Calculated properties

When ordered IrSeBr0.5Cl0.5 (P2/m) is calculated with r2SCAN+rVV10, the calculated smallest valence-to-conduction band separation at the same k-point is 1.54 eV. We ran r2SCAN+rVV10 on TlLuMg3S5 (P2/m) and found that its calculated smallest valence-to-conduction band separation at the same k-point is 1.70 eV. Measurements on Sr2NiWO6 (I4/m) find a band gap of 3.17 eV (powder, diffuse reflectance). When cubic strontium nickel tungstate (Fm-3m) is calculated with r2SCAN+U, the calculated smallest valence-to-conduction band separation at the same k-point is 3.71 eV. When calcium diazide (I422) is calculated with DFT-r2SCAN, the calculated smallest valence-to-conduction band separation at the same k-point is 4.09 eV. We ran DFT-HSE06 on Cs2LiIrCl6 (P-3m1) and found that its calculated smallest valence-to-conduction band separation at the same k-point is 3.59 eV. We ran DFT-HSE06 on Li3Mg5PbSb3 (R3m) and found that its calculated smallest valence-to-conduction band separation at the same k-point is 1.32 eV. We ran DFT-PBE on Cs2MgSiO4 (Cmc21) and found that its calculated smallest valence-to-conduction band separation at the same k-point is 3.74 eV. We ran DFT-HSE06 on antifluorite disodium telluride and found that its calculated smallest valence-to-conduction band separation at the same k-point is 2.88 eV. We ran DFT-HSE06 on NaLu2CuS4 (C2/m) and found that its calculated smallest valence-to-conduction band separation at the same k-point is 0.96 eV. When beryllium silicon nitride (Pmc21) is calculated with DFT-HSE06, the calculated smallest valence-to-conduction band separation at the same k-point is 5.77 eV. When KLaN2H2 (I4/mcm) is calculated with DFT-HSE06, the calculated smallest valence-to-conduction band separation at the same k-point is 3.30 eV, the mass per unit volume is 3.52 g/cm3 and the formation energy ΔEcp relative to the most competing phases is 133 meV atom⁻¹. When Li4GeO3(O2) (P21) is calculated with DFT-HSE06, the calculated smallest valence-to-conduction band separation at the same k-point is 4.48 eV. We ran DFT-HSE06 on LiIn2AlF6 (Fm-3m) and found that its calculated smallest valence-to-conduction band separation at the same k-point is 3.92 eV. We ran DFT-r2SCAN on Rb3GdCu2S4 (R-3m) and found that its calculated smallest valence-to-conduction band separation at the same k-point is 0.68 eV. As measured, NbS4 (amorphous) has a density of 3.38 g/cm³ (mechanochemically prepared powder, gas pycnometry). We ran HSEsol on NbS4 (C2) and found that its calculated smallest valence-to-conduction band separation at the same k-point is 1.71 eV, its mass per unit volume is 2.92 g/cm3 and its formation energy ΔEcp relative to the most competing phases is 8 meV atom⁻¹. We ran PBE0 on lithium aluminium sulfate (Cm) and found that its calculated smallest valence-to-conduction band separation at the same k-point is 8.62 eV and its mass per unit volume is 2.51 g/cm3. When MgHSI (P63mc) is calculated with DFT-HSE06, the calculated smallest valence-to-conduction band separation at the same k-point is 4.41 eV. Experiment gives V2O5 (Pmmn) a smallest direct gap of 2.3 eV (powder, diffuse reflectance). We ran DFT-HSE06 on beta-V2O5 (P21/m) and found that its calculated smallest valence-to-conduction band separation at the same k-point is 3.22 eV. When Cs3NiO2(CO3) (P-1) is calculated with r2SCAN+U, the calculated smallest valence-to-conduction band separation at the same k-point is 1.70 eV. When Ag2LaLuS4 (P21) is calculated with DFT-r2SCAN, the calculated smallest valence-to-conduction band separation at the same k-point is 2.23 eV. We ran r2SCAN+U on SrMnO2 (P3121) and found that its calculated smallest valence-to-conduction band separation at the same k-point is 2.08 eV. We ran DFT-PBE on double perovskite La2MgGeO6 and found that its calculated smallest valence-to-conduction band separation at the same k-point is 4.33 eV. When low-cristobalite aluminium orthophosphate (C2221) is calculated with DFT-HSE06, the calculated smallest valence-to-conduction band separation at the same k-point is 7.47 eV. We ran DFT-HSE06 on Tl2AgAuCl4 (P42/mcm) and found that its calculated smallest valence-to-conduction band separation at the same k-point is 2.68 eV. We ran r2SCANh on K2CuMoF6 (P-3m1) and found that its calculated smallest valence-to-conduction band separation at the same k-point is 2.86 eV and its mass per unit volume is 3.70 g/cm3. We ran r2SCAN+D4 on C2NCl3 (R3m) and found that its calculated smallest valence-to-conduction band separation at the same k-point is 4.84 eV. When HgCdAsBr (Pmma) is calculated with DFT-HSE06, the calculated smallest valence-to-conduction band separation at the same k-point is 1.99 eV. We ran DFT-HSE06 on LiScZrO4 (P2/c) and found that its calculated smallest valence-to-conduction band separation at the same k-point is 5.78 eV. We ran DFT-HSE06 on LuOBr (Pmmn) and found that its calculated smallest valence-to-conduction band separation at the same k-point is 5.80 eV. When orthorhombic calcium hafnium oxide (Pnma) is calculated with DFT-HSE06, the calculated smallest valence-to-conduction band separation at the same k-point is 6.15 eV. We ran DFT-r2SCAN on Li5Ti3O8 (F222) and found that its calculated smallest valence-to-conduction band separation at the same k-point is 0.54 eV. When Na2Mn3O7 (P-1) is calculated with r2SCAN+rVV10, the calculated smallest valence-to-conduction band separation at the same k-point is 2.03 eV.